Within r2SCAN, PbZnSSe [#10] is found to have an average volume per atom of 23.2 A^3/atom. Pd5Cu [Cmmm] (-0.75% biaxial strain in the (001) plane) was studied in PET-OMAD-S (machine-learned potential), where its average volume per atom equals 14.0 A^3/atom. Within HSE06, Ca6Al2O [#225] is found to have an average volume per atom of 27.0 A^3/atom. Within PBEsol, GaAlPAs [#25] ((001)-plane biaxial strain: -2%) is found to have an average volume per atom of 21.0 A^3/atom. tetragonal yttrium disilicide ((001)-plane biaxial strain: +1.2%) was studied in r2SCAN+D3(BJ), where its average volume per atom equals 19.0 A^3/atom. As measured, unstrained YSi2 (P6/mmm) has a volume of 17.53 Å³/atom (diffraction). Within rVV10, germanium diselenide (GeSe2) [#122] ((001)-plane biaxial strain: +1.6%) (remark: doubtful: it relaxed to a cell whose proportions differ from the given one's by over 8%) is found to have an average volume per atom of 28.1 A^3/atom. Sr3Fe2PbO9 [#164] was studied in PET-OMat-S (machine-learned potential), where its average volume per atom equals 13.1 A^3/atom. Within r2SCAN, Ba2BiVN4 [#99] (at a pressure of 16 GPa) is found to have an average volume per atom of 15.8 A^3/atom. Within HSE06, Zr2GeAs3 [#115] is found to have an average volume per atom of 18.7 A^3/atom. Within r2SCAN+D3(BJ), C14H8S6 [P21/c] (at 4 GPa) is found to have an average volume per atom of 10.8 A^3/atom. Measurements on C14H8S6 (P21/c) at ambient pressure find a volume of 13.42 Å³/atom (298 K, diffraction). BaPbAl4O8 [Pm] was studied in r2SCAN, where its average volume per atom equals 14.6 A^3/atom. Within PET-OMAD-S (machine-learned potential), Ca5PdCd4 [#123] is found to have an average volume per atom of 25.4 A^3/atom. Within SevenNet-0 (machine-learned potential), V2MoGe [#40] is found to have an average volume per atom of 14.1 A^3/atom. MgMn2Hg2Te5 [#8] was studied in PET-OMat-S (machine-learned potential), where its average volume per atom equals 34.2 A^3/atom. Within PBEsol, LuCu6Se8 [#225] is found to have an average volume per atom of 25.4 A^3/atom. Within r2SCAN, ZnSc2GeO6 [#123] is found to have an average volume per atom of 10.5 A^3/atom. Within r2SCAN, Hg3Be5S7Se [P3m1] is found to have an average volume per atom of 18.7 A^3/atom. In2SnAs [#194] was studied in PBEsol, where its average volume per atom equals 25.2 A^3/atom. Within MACE-MPA-0 (machine-learned potential), Mo3Pt2Cu3 [#155] is found to have an average volume per atom of 14.6 A^3/atom. Ga5Al3TeSe7 [#156] (at a pressure of 3 GPa) was studied in r2SCAN+D3(BJ), where its average volume per atom equals 23.4 A^3/atom. MoSn4C5 [#156] was studied in optB88-vdW, where its average volume per atom equals 16.2 A^3/atom. Within PET-MAD-S 1.6 (machine-learned potential), Mg2Zn3SSe4 [#160] ((10-10)-plane biaxial strain: -3%) is found to have an average volume per atom of 22.6 A^3/atom. Within r2SCAN, Y2Cu2S5 [#84] is found to have an average volume per atom of 20.1 A^3/atom. Within r2SCAN, Ti2Ni2SiGe [#11] is found to have an average volume per atom of 13.3 A^3/atom. Na2YSbTe4 [#10] was studied in PBEsol, where its average volume per atom equals 30.9 A^3/atom. Sn4SiCGe4 [#1] (at a pressure of 1 GPa) was studied in r2SCAN, where its average volume per atom equals 23.6 A^3/atom. Within MACE-MPA-0 (machine-learned potential), Al7Sb5As2 [#160] (at a pressure of 1.5 GPa) is found to have an average volume per atom of 27.3 A^3/atom. CrPt5 [P4/mmm] was studied in MACE-MPA-0 (machine-learned potential), where its average volume per atom equals 15.1 A^3/atom. WAl8 [I4/mmm] was studied in PBEsol, where its average volume per atom equals 15.7 A^3/atom. Cs5AuO2Te [#123] was studied in LDA, where its average volume per atom equals 35.7 A^3/atom. Cs3SO4H [#215] was studied in PBEsol, where its average volume per atom equals 23.1 A^3/atom. Within PBEsol, Cr2TiTe2Se2 [#8] is found to have an average volume per atom of 21.0 A^3/atom.